When GaInAsSb (110) (P4mm, no. 99) (8.1 Å film) is calculated with r²SCAN, the electron work function is 4.17 eV. When the neutral V_La defect (next to 3 Sb and 3 Te) in BiLa6Sb3Te2 (P-1, no. 2) (36-atom cell, from the pure elements) is calculated with HSE06 (remark: doubtful: it includes the strain energy of another functional's geometry), the E_f is 3.12 eV. We ran PBEsol on FrK2F3 (P-3m1) and found that its c13 is 20.88 GPa, its c33 is 43.41 GPa, its c44 is 18.01 GPa and its VRH Poisson's ratio is 0.279. When the neutral V_Zn defect (site 3 of 3) in Zn3Pd (C2/m, no. 12) (32-atom cell) is calculated with r²SCAN, the density of states N(E) averaged over approximately EF ± 0.4 eV is 0.297 states/eV per atom. We ran HSE06 on the Ru_Sc defect in Sc4C3 (I-43d, no. 220) (1 in 16) (remark: doubtful: it includes the strain energy of another functional's geometry) and found that its ΔE_sub is 2.80 eV. We ran PBEsol on ScLi2KSb2 (C2/m, no. 12) and found that its calculated band gap is 0.25 eV. When the neutral V_O defect (2-fold site) in glaserite-type Mo2NaCs3O8 (28-atom cell) is calculated with DD-RSH-CAM, the calculated highest occupied to lowest unoccupied eigenvalue gap is 4.653 eV. When the neutral V_La defect (next to 8 La and 4 Mg) in YLa2Mg (P4mm, no. 99) (32-atom cell, from the pure elements) is calculated with HSE06 (remark: doubtful: it includes the strain energy of another functional's geometry), the E_f is 1.43 eV. When Cu2Co6Nb3Ta (Cm, no. 8) is calculated with vdW-DF2, the density of states N(E) averaged over approximately EF ± 0.4 eV is 1.311 states/eV per atom. When the neutral P_Al defect (site 2 of 2) in AlIn2P3 (Pm, no. 6) (24-atom cell, from the pure elements) is calculated with MACE-MPA-0 (machine-learned potential), the E_f is 2.40 eV. When the (110) surface of MgVCo2 (P4/mmm) (8.1 Å film) is calculated with r²SCAN (remark: doubtful), the density of states N(E) averaged over approximately EF ± 0.2 eV is 0.742 states/eV per atom, the spin polarization near the Fermi level is -30.10 % and the highest spin moment of any atom is 1.417 Bohr magnetons. We ran HSE06 on Cl substituting for Te in Sn2SSe2Te (C2/m) (1 in 4) (remark: doubtful: it includes the strain energy of another functional's geometry) and found that its ΔE_sub is -0.97 eV. When the Ag_Mg defect in AlPt2Mg (I4/mmm, no. 139) (1 in 8) is calculated with LDA, the density of states N(E) averaged over approximately EF ± 0.4 eV is 0.268 states/eV per atom. When the F_O defect (6-fold site) in NpNa4O5 (I4/m, no. 87) (1 in 15) is calculated with PBEsol, the total spin magnetic moment of the cell is 4 Bohr magnetons and the highest spin moment of any atom is 1.209 Bohr magnetons. We ran r²SCAN-L on ScZrRu2 (Fm-3m) (remark: doubtful: it includes the strain energy of another functional's geometry) and found that its enthalpy of formation is -0.68 eV per atom. When Li2Si3GeAs6 (P1, no. 1) is calculated with HSE06, the conduction-band effective mass is 0.23 m₀. We ran TM on an atomically thin sheet of NiPSe3 (nickel phosphorus triselenide) (R-3, no. 148) (2 layers) (remark: not the ground state) and found that its net magnetic moment μ is 0.40 μB per atom. When a sheet of Bi2PoSe2 (R3m) (1 layer) is calculated with vdW-DF-C09, the conduction-band effective mass is 0.07 m₀. When CuTiHf (P4/nmm, no. 129) is calculated with PBEsol+SOC, the density of states N(E) averaged over approximately EF ± 0.2 eV is 0.612 states/eV per atom. We ran PET-MAD-S 1.6 (machine-learned potential) on B4P2AsSb (010) (Cm, no. 8) (6.7 Å film) and found that its specific surface energy is 1.58 J/m2. When the (11-20) surface of HfNbCS (P-6m2) (6.6 Å film) is calculated with PBEsol, the density of states N(E) averaged over approximately EF ± 0.2 eV is 0.503 states/eV per atom. When CoFe4Zr5 (P4/mmm, no. 123) is calculated with MACE-MPA-0 (machine-learned potential) (remark: without LO-TO splitting), the highest phonon wavenumber at q = 0 (without LO–TO splitting) is 227 1/cm. When Mo6Ti3Hf5 (Pm, no. 6) is calculated with PBEsol, the V/N is 17.2 Å³/atom. When the Ca_Sr defect (next to 4 Sn and 12 Zn) in Sn3Zn5Sr2 (Cmm2, no. 35) (1 in 6) is calculated with HSE06, the ΔE_sub is 0.29 eV. When cadmium tin phosphide chalcopyrite is calculated with PBEsol, the V/N is 25.1 Å³/atom. As measured, AgInO2 (R-3m) has a volume of 14.63 Å³/atom (diffraction). When delafossite silver indium oxide (R-3m, no. 166) is calculated with r²SCANh, the V/N is 14.6 Å³/atom. When the neutral Tl_Rb defect in TlRbS (R3m, no. 160) (36-atom cell, from the pure elements) is calculated with MACE-MPA-0 (machine-learned potential), the E_f is 1.00 eV. When Al5Rh4Ta (110) (P4/mmm, no. 123) (8.3 Å film) is calculated with r²SCAN+SOC, the electron work function is 4.67 eV. When the Zn_Sn defect in SnIrNb6 (Pm-3, no. 200) (1 in 4) is calculated with HSE06, the density of states N(E) averaged over approximately EF ± 0.4 eV is 0.721 states/eV per atom. When the (101) surface of HfSb2 (I4/mcm) (9.0 Å film) is calculated with optPBE-vdW, the electron work function is 4.90 eV. When the Bi_Si defect (site 3 of 3) in Fe11Si5 (Pm-3m, no. 221) (10% Bi) is calculated with PBEsol, the lattice parameter along the a axis is 5.572 angstrom, the average bond length at the dopant site (8 nearest neighbors) is 2.514 angstrom and the ΔV_atom/V_atom is 3.851 %. When the (110) surface of Mn3Pt2Ni5 (Pmmm) (6.3 Å film) is calculated with HSE06, the calculated band gap is 0.00 eV.